DFT results

BiSbTe2 (space group P3m1, #156) was studied in PBE+D3(BJ), where its enthalpy of formation equals -0.16 eV atom⁻¹. MgZnO2 (space group Cm, #8) was studied in HSE06@PBE, where its calculated smallest valence-to-conduction band gap at the same k-point equals 3.468 eV. When MgZnO2 (alloy, P63mc) is measured, the band gap is 4.5 eV (film). HfTa2N3 (space group P-3m1, #164) was studied in LDA, where its calculated band-gap energy equals 0.00 eV. Within HSE06@PBE, BaPbZr2O6 (space group Pmm2, #25) (-2% biaxial strain in the (001) plane) is found to have a calculated band-gap energy of 4.95 eV. HfZrO4 (space group Pmmn, #59) was studied in GW (G0W0 from PBE), where its calculated smallest valence-to-conduction band gap at the same k-point equals 5.789 eV. Within r²SCAN, In2PAs (space group P-4m2, #115) (+2.25% uniaxial strain along [001]) is found to have an average volume per atom of 27.3 Å³/atom. InGa5P6 (space group R3) was studied in GFN1-xTB (tight binding), where its average volume per atom equals 22.9 Å³/atom. Within PBE+U, CuO2 (space group Fd-3m, #227) (at 8 GPa) is found to have a net magnetization of 0.33 μB per atom. Within PBEsol, Cu3Au-type Pt3Mn is found to have a theoretical density of 18.31 g/cm³, an average distance from each atom to its closest neighbor of 2.738 Å, a unit-cell edge length a of 3.872 Å and a mean distance d_avg of the 12 nearest atoms from the Pt site of 2.738 Å. Experiment gives it a = 3.897 Å (diffraction). Within PBEsol, FePt2 (space group I4/mmm, #139) is found to have an average volume per atom of 13.9 Å³/atom. ZrNbTi2Si4 (space group Pmmm, #47) was studied in PBEsol, where its unit-cell edge length a equals 3.639 Å, its cell parameter along the b axis equals 4.449 Å, its lattice constant c equals 7.584 Å, its theoretical density equals 5.305 g/cm³ and its average distance from each atom to its closest neighbor equals 2.598 Å. Ti2NbVO8 (space group Pmmm, #47) (-1% biaxial strain in the (100) plane) was studied in PBEsol, where its net magnetization equals 0.14 μB per atom. Ti2Mo2SeTe7 (space group P3m1) (-0.8% biaxial strain in the (0001) plane) was studied in rev-vdW-DF2, where its average volume per atom equals 25.5 Å³/atom. A free-standing 2D crystal of SrHfTe6 (+2% biaxial strain in its plane) was studied in PBE, where its average DOS within approximately ±0.2 eV of the Fermi level equals 0.418 states/eV per atom. Within PBE, hexagonal CsCdBr3 (+2% uniaxial strain along [11-20], other dimensions held) (remark: without LO-TO splitting) is found to have a highest phonon wavenumber at q = 0 (without LO–TO splitting) of 166 cm⁻¹. Within PBE, α-cristobalite SiO2 (space group P4_12_12, #92) (-1% uniaxial strain along [110]) (remark: doubtful: the reference from which the result counts may be unsound) is found to have a ΔE vs. the undeformed cell of 0.297 meV per atom and an axial stress under uniaxial loading (tensile positive) of -0.675 GPa. Al3As2Sb (space group I-4m2, #119) was studied in PBEsol (remark: doubtful), where its static relative permittivity equals 12.5. Within LDA, MnCoPdNi (space group Pmm2, #25) (+2% biaxial strain in the (010) plane) is found to have an average DOS within approximately ±0.2 eV of the Fermi level of 1.119 states/eV per atom, a mean magnitude of the group velocity on the Fermi surface of 2.084 10⁵ m/s, a spin polarization P close to the Fermi level of -29.11 % and a highest spin moment of any atom of 3.114 μ_B. pyrochlore Lu2Ti2O7 was studied in PBEsol, where its mean electronic dielectric constant ε_∞ equals 6.124, its long-wavelength index of refraction (isotropic average) equals 2.475 and its birefringence n_∥ − n_⊥ relative to the optic axis equals 0.000. Within LDA, Ta2CN (space group P3m1, #156) is found to have a calculated band-gap energy of 0.00 eV. Within PET-OMat-S (machine-learned potential), fluorite-type CoSi2 (+2% biaxial strain in the (001) plane, other dimensions held) is found to have a ΔE vs. the undeformed cell of 9.026 meV per atom and an average in-plane stress (tensile positive) of 4.997 GPa. CdBi4Te7 (space group P-3m1, #164) was studied in rev-vdW-DF2, where its c33 equals 39.59 GPa and its c44 equals 20.44 GPa. Pd2NiPtGe4 (space group Pm) (-1.5% biaxial strain in the (100) plane) was studied in PBEsol, where its average DOS within approximately ±0.2 eV of the Fermi level equals 0.269 states/eV per atom, its ΔE vs. the undeformed cell equals 4.546 meV per atom and its average in-plane stress (tensile positive) equals -3.123 GPa. Within MACE-MPA-0 (machine-learned potential), FeLa2BiO6 (space group R-3) (-1.6% uniaxial strain along [1-100]) is found to have a ΔE vs. the undeformed cell of 1.329 meV per atom and an axial stress under uniaxial loading (tensile positive) of -1.749 GPa.